Within WC, rock-salt PbTe [Fm-3m] is found to have an atomic volume of 33.3 Å^3/atom. As measured, PbTe (Fm-3m) has a volume of 33.36 Å³/atom (120 K, diffraction). Within PET-OMat-S (machine-learned potential), Ga6AlAs3Sb4 [R3m] is found to have an incompressibility of 50 GPa. Within PBEsol, gamma′-Fe3NiN is found to have a net magnetization of 1.54 μB/atom. Experiment gives Fe3NiN (Pm-3m) a saturation moment per atom of 1.43 μB (powder). nitratine (NaNO3) [R-3c] (+0.5% uniaxial strain along [11-20]) was studied in PBE (remark: doubtful), where its hole effective mass (harmonic mean over directions) equals 7.045 m0. Within r2SCAN, BaCaZr2O6 [P4/mmm] is found to have a calculated E_gap of 3.80 eV. InAu2Sb3 [P3m1] (pressurized to 1.5 GPa) was studied in PBEsol, where its atomic volume equals 29.4 Å^3/atom. Pb3ZrTi2O9 [Cmmm] was studied in LDA (remark: doubtful), where its hole effective mass (harmonic mean over directions) equals 0.482 m0. ordered MgSe0.5Te0.5 [R3m] was studied in r2SCAN, where its atomic volume equals 29.9 Å^3/atom.